Simulation summary

rev-vdW-DF2 gives ordered GeS0.5Se0.5 (Pmc21, no. 26) a calculated electronic band gap of 0.9 eV. In experiments on GeS0.5Se0.5 (alloy, Pnma), the band gap is 1.38 eV (polarised absorption and photoreflectance).
PBE+D3(BJ) predicts that 2H-tantalum(IV) selenide (remark: doubtful) has a DOS within ~0.4 eV of E_F of 0.644 states/eV per atom.
DFT (PBEsol) gives the (001) facet of Nb2CN (Pmmn, no. 59) (6.3-Å-thick slab) an E_surf of 2.2 J/m2.
DFT (LDA) predicts that a free-standing 2D crystal of ordered Sn0.5Ge0.5S (P21/m, no. 11) (number of layers: 2) has a conduction-band effective mass of 0.24 m0.
PET-MAD-S 1.6 (machine-learned potential) gives W2MoSi6 (C222) a lowest optical-branch frequency at the BZ center (negative for an imaginary mode) of 150.3 cm-1.
HSE06@PBE gives LiBiSeTe (Pmn21) a calculated minimum direct energy gap of 1.531 eV.
PBE+D3 predicts that a sheet of GaS has an EA of 3.7 eV.
DFT (PBE) gives the (010) surface of ZrTiGe2 (Amm2) (7.7 Å film) a DOS within ~0.2 eV of E_F of 0.792 states/eV per atom.
PBE+SOC predicts that zinc blende Sn0.5Ge0.5 has a DOS within ~0.4 eV of E_F of 0.060 states/eV per atom.
DFT (PBE) gives the (0001) facet of In3Ni2 (P-3m1, no. 164) (5.3-Å-thick slab) a DOS within ~0.2 eV of E_F of 0.610 states/eV per atom.
DFT (r2SCAN) predicts that a neutral indium-site vacancy (V_In) (site 3 of 3) in GaIn5P6 (P-4m2, no. 115) (24-atom simulation cell) (remark: doubtful: the moment doesn't fit the electron count, so bands are partly filled on this k-mesh) has a M_tot per cell of 1.678 μ_B and a maximum site-projected spin moment of 0.179 μ_B.
DFT (PBE) predicts that a neutral oxygen-site vacancy (V_O) (site 4 of 4) in ordered ZrGe0.5Si0.5O4 (Cmm2, no. 35) (24-atom simulation cell) has an average outward movement of the atoms coordinating the defect site of -0.081 Å and a largest host-atom relaxation distance of 0.732 Å.